HgBr3 (space group C2) by vdW-DF2 (remark: doubtful: it relaxed to a cell whose proportions differ from the given one's by over 8%) → calculated smallest valence-to-conduction band gap at the same k-point 1.491 eV
NbHf2SiC4 (space group P3m1) by MACE-MPA-0 (machine-learned potential) → G_VRH 38.68 GPa, modulus of elasticity (Hill average) 106.2 GPa, elastic stiffness constant C11 187.0 GPa, elastic stiffness constant C12 113.7 GPa, elastic stiffness constant C13 109.8 GPa, elastic stiffness constant C33 220.9 GPa
BaYMn4P4 (space group P4/mmm), at 3 GPa by DFT (r2SCAN) → D(E) averaged from about 0.2 eV below to about 0.2 eV above EF 0.377 states/eV per atom, electron spin polarization in an energy window around EF -9.01 %, G_VRH 71.59 GPa, modulus of elasticity (Hill average) 178.6 GPa, elastic stiffness constant C11 217.4 GPa, elastic stiffness constant C12 112.7 GPa
Fe2AlB2 (space group Cmmm), +3.6% [100] uniaxial strain by CHGNet 0.3.0 (machine-learned potential) → ΔE vs. the undeformed cell 5.027 meV per atom, uniaxial tensile stress (negative in compression) 4.824 GPa
TlOBr (space group Pmmn) by rev-vdW-DF2 → cell volume per atom 23 Å3/atom
NaCd2InSe4 (space group I-42m) by DFT (PBEsol) → reciprocal of the direction-averaged inverse hole effective mass 0.286 m_e, G_VRH 10.80 GPa, modulus of elasticity (Hill average) 29.75 GPa, elastic stiffness constant C11 51.98 GPa, elastic stiffness constant C12 36.32 GPa
Pu2O2S (space group P-3m1) by MACE-MPA-0 (machine-learned potential) → formation energy per atom -2.9 eV atom⁻¹
Mn2Ir2Co2GaSi (space group P-4m2), ε_biax = +1.5% in the (001) plane by DFT (r2SCAN) → net magnetization 1.1 μB/atom
SnGe3Se3Te (space group Amm2) by r2SCAN0 → calculated smallest valence-to-conduction band gap at the same k-point 1.173 eV, median energy of optical transitions 2.591 eV
Cd2Zn2STe3 (space group R3m), in the Mg2Zn2STe3 lattice by PET-OMat-S (machine-learned potential) → bulk modulus B 47 GPa
Sn2ZnBi2 (space group I4/mmm) by hybrid DFT (HSE06) → cell volume per atom 29 Å3/atom
NaLi2Rh3S6 (space group R-3), +1.6% uniaxial strain along [0001] by DSH → calculated electronic band gap 2.4 eV
titanite-type CaSi2O5 by hybrid DFT (HSE06) → calculated density 3.634 g/cc, mean nearest-neighbour distance 1.730 Å, unit-cell parameter a 6.372 Å, length of lattice vector b 8.391 Å, length of lattice vector c 6.576 Å, cell angle beta (conventional cell) 113.6 ° [measured: a = 6.342 Å (single crystal, single-crystal X-ray diffraction at room pressure, on the paper's own axes)]
TaRu8 (space group I4/mmm) by MVS → calculated electronic band gap 0.0 eV
CsLiTeBr4Cl2 (space group C2), at 2 GPa by evGW0@r2SCAN → calculated smallest valence-to-conduction band gap at the same k-point 4.519 eV
ZnCrSi4O10 (space group P4/ncc) by hybrid DFT (HSE06) → cell volume per atom 12 Å3/atom
Ag3Pd2Sn (space group C2), at a pressure of 7.5 GPa by DFT (r2SCAN) → first-shell Pd bond distance (max.) 2.891 Å, relative change in volume ΔV/V0 -5.226 %
Ni3CuAl6 (space group P3m1), applied [1-100]–[0001] shear of +0.75% by SevenNet-0 (machine-learned potential) → ΔE vs. the undeformed cell 0.084 meV per atom, shearing stress 0.254 GPa
Sn2PtS6 (space group P-3m1) by rev-vdW-DF2 → bulk modulus B 40 GPa
Mo2IrO6 (space group P-3m1), at a pressure of 10 GPa by DFT (r2SCAN) (remark: not the ground state) → relative change in volume ΔV/V0 -3.110 %
Ta8Hg (space group I4/mmm) by DFT (r2SCAN) → D(E) averaged from about 0.2 eV below to about 0.2 eV above EF 0.756 states/eV per atom
tetragonal CHN (space group I4mm), at a pressure of 2 GPa by HSE06+D3 → calculated smallest valence-to-conduction band gap at the same k-point 8.146 eV
SrMg3PbN4 (space group Cm), -1.5% uniaxial strain along [001] by DFT (PBEsol) → cell volume per atom 15 Å3/atom
CaNi3SiGe3O12 (space group R-3) by DFT (PBEsol) (remark: doubtful: the cell isn't fully relaxed) → cell volume per atom 9 Å3/atom
InBiSb2S3Te3 (space group Cm), Cm order with 67% unlike pairs by SevenNet-0+D3(BJ) (machine-learned potential) → formation energy per atom -0.3 eV atom⁻¹
Au2TaSe (space group R-3m) by hybrid DFT (HSE06) → cell volume per atom 20 Å3/atom
Fe5Ni3 (space group Cmmm) by DFT (r2SCAN) → cell volume per atom 11 Å3/atom
Pb2FeTaO6 (space group P4/mmm), ε_biax = -2.4% in the (110) plane by OFR2 (remark: not the ground state) → net magnetization 0.4 μB/atom
Ta3MoN2 (space group P-3m1), P-3m1 order with 12% unlike pairs by GAM (remark: doubtful: it includes the strain energy of another functional's geometry) → formation energy per atom -0.2 eV atom⁻¹
Ta2CrMn3 (space group R-3m), spins 120° order by AM05 (remark: doubtful: it includes the strain energy of another functional's geometry) → energy relative to the solution from a ferromagnetic initial guess 7.453 meV per Mn atom
Cu2AuTe6 (space group P-31m) by PET-OMat-S (machine-learned potential) (remark: without LO-TO splitting) → highest Γ-point phonon frequency 150 cm-1
Mg2Al2FeS6 (space group C2/m) by PBEsol+SOC → D(E) averaged from about 0.4 eV below to about 0.4 eV above EF 0.343 states/eV per atom, largest local magnetic moment (spin contribution) 3.336 μB, largest orbital moment magnitude on any atom 0.127 μB